Computed values

wurtzite zinc sulphide by r²SCAN -> volume 19.6 Å³/atom; vs observed: volume 19.81 Å³/atom (diffraction)
infinite-layer CaCuO2, uniaxially strained by +1% along [100] by MS-PBEl -> volume 12.2 Å³/atom
rhombohedral Cu3VS3Se in R3m, rhombohedral, uniaxially strained by -0.75% along [11-20] by r2SCAN+SOC -> volume 19.9 Å³/atom
K2RbOBr in P4/mmm by PBEsol -> volume 29.3 Å³/atom